Computed values

GaAl4Sb5 (space group Imm2, #44), under biaxial strain of -0.75% in the (100) plane | DFT-PBEsol | mean atomic volume: 28.9 Å^3/atom
tantalum pentoxide (space group I4/mmm, #139) | DFT (LDA) (remark: doubtful: it includes the strain energy of another functional's geometry) | formation energy per atom: -2.98 eV atom⁻¹ [experiment: Ta2O5 (phase not stated): formation enthalpy = -2090 kJ/mol (298 K)]
LaNi2Si (space group R-3m, #166) | DFT-PBEsol | mean atomic volume: 16.9 Å^3/atom [experiment: volume = 17.63 Å³/atom (293 K, diffraction)]
Ga4InN5 (space group R-3m), +1% biaxial strain in the (0001) plane | PBE+D3 | harmonic average of the effective mass of holes over crystal directions: 0.629 m_0
SrGa2Al2 (space group C2/m, #12) | rVV10 | theoretical electronic band gap: 0.00 eV
indium monosulfide (space group P-6m2, #187) | LDA (VWN) | theoretical electronic band gap: 0.49 eV [experiment: InS (orthorhombic, Pnnm): band gap = 2.07 eV (4.2 K)]
HfVS4 (space group P-6m2, #187), opposite spins on successive (0001) layers | PBE+D3(BJ) | magnetization M: 0.00 μB per atom
ZrMo3N4 (space group C2/m, #12) | DFT-PBEsol | D_calc: 8.649 g/cm³ | average distance from each atom to its closest neighbor: 2.094 angstrom | unit cell dimension a: 10.25 angstrom | cell length b: 2.997 angstrom | c lattice constant: 5.564 angstrom | angle between the a and c axes of the conventional cell: 102.2 degrees
B1 rubidium fluoride | revPBE | average high-frequency dielectric constant: 1.978 | direction-averaged n(0): 1.406 | birefringence (ne − no): 0.000 [experiment: electronic permittivity = 1.93 (293 K), refractive index = 1.389 (extrapolated to infinite wavelength)]
Co3Pd2Ge2Si3 (space group Cmmm, #65), under 2 GPa | DFT-PBEsol | mean atomic volume: 12.9 Å^3/atom
SrSc2ZrO6 (space group I-42m) | DFT-PBEsol | conduction-band effective mass: 5.96 m_0
Cd3ZnTe4 (space group P-43m, #215) | B3LYP | theoretical minimum vertical band gap: 1.777 eV
Ba3Al2HfO8 (space group Cm, #8) | SevenNet-0 (machine-learned potential) | mean atomic volume: 13.8 Å^3/atom
Cd2ZnI6 (space group P-3m1, #164) | GLLB-SC (remark: doubtful) | harmonic average of the effective mass of holes over crystal directions: 1.274 m_0
α-germanium telluride (space group R3m, #160), under biaxial strain of +0.75% in the (0001) plane | revPBE | theoretical electronic band gap: 0.73 eV [experiment: unstrained GeTe (R3m): optical gap = 0.5 eV]
Rb2LiVS4 (space group Fddd, #70) | DFT-PBE (remark: doubtful: it includes the strain energy of another functional's geometry) | formation energy per atom: -1.20 eV atom⁻¹
Hf2NbO6 (space group P-3m1, #164) | DFT-r2SCAN | theoretical electronic band gap: 0.00 eV
SnSi4C5 (space group I-4m2, #119) | GFN1-xTB (tight binding) | C13: 134.3 GPa | C33: 298.2 GPa | C44: 142.0 GPa
Ba2CeMoSe6 (space group P4/mmm, #123) | LAK (remark: doubtful: it includes the strain energy of another functional's geometry) | formation energy per atom: -1.39 eV atom⁻¹
InAlAs2 (space group F-43m, #216), constrained to the InAlP2 lattice | PBE0 | theoretical electronic band gap: 2.26 eV
CoV2Se4 (space group C2/m, #12), under uniaxial strain of +1% in the [100] direction | DFT (LDA) | mean density of states in a window of roughly ±0.2 eV centred on EF: 0.768 states/eV per atom | ΔE vs. the undeformed cell: 0.919 meV/atom | uniaxial normal stress (compression negative): 1.758 GPa
Cs5NaSe3 (space group P-62m, #189) | PET-MAD-S 1.6 (machine-learned potential) | formation energy per atom: -1.16 eV atom⁻¹
Pb2CGe (space group P-4m2, #115) | DFT-PBEsol | mean atomic volume: 24.4 Å^3/atom
In2AlSb3 (space group Imm2, #44) | HSE06@PBE | theoretical minimum vertical band gap: 0.876 eV